Computed values

YSc3HfZrO10 (Cm) by GGA-PBE -> volume per atom 14.2 Å³/atom
Ga4TeSeS2, 2D sheet by GGA-PBEsol -> average in-plane Young's modulus of the sheet 70.51 N/m
SiO2, (10-10) slab, around 7 angstroms thick, outermost oxygen swapped out for sulfur by HSE06@PBE -> theoretical direct band gap 2.635 eV
Hg4ZnSeTe4(11-20) surface (R3m), slab thickness = 4.5 Å by LDA -> VBM depth below vacuum 5.29 eV
TiNbSi2 (Immm), As incorporated on the Si sublattice, with 6.25% arsenic and +0.5% equibiaxial strain parallel to (001) in the ordered crystal's frame by GGA-PBEsol -> near-Fermi-level density of states (DOS, window half-width ≈ 0.4 eV) 0.518 states/eV per atom
VCl3 (R-3), 2D sheet, 1-layer by r²SCAN -> magnetic moment per atom 0.50 μ_B/atom
rock-salt CsF (Fm-3m) by r²SCAN -> volume per atom 27.2 Å³/atom; vs experiment: volume = 27.11 Å³/atom (diffraction)
Sb2S3 (C2/m) by SevenNet-0+D3(BJ) (machine-learned potential) -> formation enthalpy -0.36 eV atom⁻¹; vs experiment: Sb2S3 (amorphous): formation enthalpy = -35.2 kcal/mol, or -0.305 eV/atom (298 K, orange form)
ZrSSe (P3m1) by HSE06@PBE -> theoretical energy band gap 1.28 eV; vs experiment: ZrSSe (alloy, P-3m1): band gap = 1.32 eV (optical absorption)
RuCoNiGe6 (P3m1) by GGA-PBE -> near-Fermi-level density of states (DOS, window half-width ≈ 0.4 eV) 0.476 states/eV per atom
HfZrO4 (Pc), (010) surface, 5.2 Å film by revTPSS -> VBM depth below vacuum 7.28 eV
La2IrAgSb2(11-20) surface (R3m), slab thickness = 7.1 Å by GGA-PBE -> E_surf 0.75 J/m^2